Simulation summary

SevenNet-0+D3(BJ) (machine-learned potential) run on In2 Se1 Te1 (P3m1, no. 156), atomically thin sheet, 2-layer slab finished: cleavage energy Ecl = 0.36 J/m2
DFT-LDA run on InGaAl2N4 (Pm), neutral In-on-Ga antisite, 32-atom cell, from the pure elements (remark: doubtful: it includes the strain energy of another functional's geometry) finished: defect formation enthalpy ΔHf = 1.52 eV
DFT-LDA run on Mg1 O2 Zn1 (R3m, no. 160), (112̄0)-oriented surface, d_slab = 4.8 Å finished: E_vac − E_VBM = 5.77 eV
r2SCAN meta-GGA run on rhombohedral BiFeO₃, neutral Fe monovacancy (V_Fe), cell size N_atoms = 30 (remark: doubtful: the moment doesn't fit the electron count, so bands are partly filled on this k-mesh) finished: total magnetic moment per cell = 1.357 μ_B, maximum spin magnetic moment on a single atom = 3.973 μ_B
HSE06@PBE run on B3 ZnO, (110)-oriented surface, d_slab = 8.2 Å finished: calculated Eg = 2.81 eV [measured: bulk ZnO (zinc blende, F-43m): band gap = 3.27 eV]
r2SCAN meta-GGA run on Mo1 S2, I substituting for S (I_S) in a sheet, I doping level: 4.17% (remark: doubtful) finished: E_vac − EF = 4.52 eV
GGA-PBEsol run on Cl3 I1 N4 Zr4, atomically thin sheet finished: hole effective mass mh* harmonically averaged over directions = 0.445 m_e
rev-vdW-DF2 run on B1 N1 (Fmm2, no. 42), atomically thin sheet, 1L finished: cleavage energy Ecl = 0.34 J/m2
rev-vdW-DF2 run on WMoS3Te (P3m1), As substituting for S (site 2 of 3), 1 in 12 finished: energy of substitution = 1.57 eV
DFT-LDA run on Pb2 S1 Se1 (R3̄m, no. 166), neutral Pb-on-Se antisite (Pb_Se), 28-atom supercell, referenced to the pure elements (remark: doubtful: it includes the strain energy of another functional's geometry) finished: defect formation enthalpy ΔHf = 2.63 eV
GGA-PBEsol run on Ti2SiGe3 (P2/c), (001) surface, 8.7 Å film finished: average nearest-neighbor distance = 2.561 Å, film thickness t from the outermost nuclear positions = 6.906 Å, minimum interatomic distance = 2.437 Å
HSE06@PBE run on low quartz (SiO₂), (0001)-oriented surface, d_slab = 18.4 Å finished: calculated smallest direct gap = 5.586 eV [measured: bulk SiO2 (P42/mnm): optical gap = 8.75 eV (single crystal, 290 K, optical absorption threshold)]
optB88-vdW run on Pt4 S3 Se5 (P3m1, no. 156), Sb substituting for Pt (Sb_Pt) (site 4 of 4), 1-in-12 replacement finished: mean density of states in a window of roughly ±0.4 eV centred on EF = 0.214 states/eV per atom
r2SCAN meta-GGA run on Ga3 In1 Se4, Ge substituting for In (Ge_In) in a sheet, 1-in-4 replacement (remark: doubtful: a missing or small moment may come from starting with too little spin, or none) finished: E_vac − EF = 4.06 eV
PBE+D3(BJ) run on Hf1 S3 (P2₁/m, no. 11), atomically thin sheet, 1L finished: electron band mass = 0.42 m_e
r2SCAN+D3(BJ) run on rock salt GaN (Fm3̄m, no. 225), (001)-oriented surface, d_slab = 12.8 Å finished: calculated smallest direct gap = 1.845 eV [measured: bulk GaN (wurtzite, P63mc): band gap = 3.4 eV (optical)]
r2SCAN meta-GGA run on rock-salt ZrC (Fm-3m) finished: mean atomic volume = 13.1 Å³/atom [measured: volume = 12.98 Å³/atom (298 K, diffraction)]
GGA-PBE run on Ge1 O4 Zn2 (I4̄2d, no. 122), (110)-oriented surface, d_slab = 12.6 Å finished: electron affinity χ = 5.42 eV
PBE+D3(BJ) run on BaSrCa4F12 (C2/m) finished: calculated Eg = 6.94 eV
GGA-PBEsol run on W2MoSi4Ge2 (C2) finished: ΔEf = -0.28 eV per atom
GGA-PBEsol run on W2MoSi6 (Fmmm) finished: lattice parameter a = 4.523 Å, length of lattice vector b = 7.815 Å, c-axis length = 13.57 Å, crystallographic density Dx = 8.757 g/cc, average nearest-neighbor distance = 2.589 Å, minimum interatomic distance = 2.582 Å
revTPSS run on Ge1 Si4 (Cm, no. 8), As substituting for Ge (As_Ge) (site 2 of 2), 1-in-6 replacement finished: calculated largest Eg near the Fermi energy = 0.371 eV, calculated energy gap between occupied and unoccupied states = 0.000 eV [measured: Si0.8Ge0.2 (alloy, amorphous): optical gap = 1.62 eV (film, hydrogenated (a-Si1-xGex:H), glow discharge)]
vdW-DF-cx run on scheelite ZrGeO₄, (001)-oriented surface, d_slab = 7.9 Å finished: E_vac − E_VBM = 7.37 eV
RPBE run on Ge2 N4 Sn1 (P2₁/m, no. 11) finished: electron band mass = 0.19 m_e